HSE06@PBE predicts that ordered W0.5Mo0.5Se2 (P-6m2, no. 187) has a calculated E_gap of 1.31 eV. Experimentally, W0.5Mo0.5Se2 (monolayer, P63/mmc) has an optical gap of 1.57 eV (monolayer, 300 K, photoluminescence).

SevenNet-l3i5 (machine-learned potential) predicts that intermetallic FeCoNi (P3m1, no. 156) ([0001] axis strained uniaxially by -1.5%) has an E_strained − E_unstrained of 2.561 meV per atom and a uniaxial normal stress (compression negative) of -4.818 GPa.

PBEsol predicts that Ce3TaO6Cl3 (P6_3/m, no. 176) (+2.4% (0001) biaxial strain, out-of-plane dimension fixed) has a maximum atom-resolved spin moment of 0.665 μB, an E_strained − E_unstrained of 10.92 meV per atom and a mean biaxial stress (tension positive) of 4.855 GPa.

HSE06@PBE gives SiO2 (silica) (C222_1, no. 20) (uniaxial [001] strain of +3%, laterally clamped) a calculated minimum direct energy gap of 7.442 eV. Experiment gives unstrained SiO2 (P42/mnm) an optical gap of 8.75 eV (single crystal, 290 K, optical absorption threshold).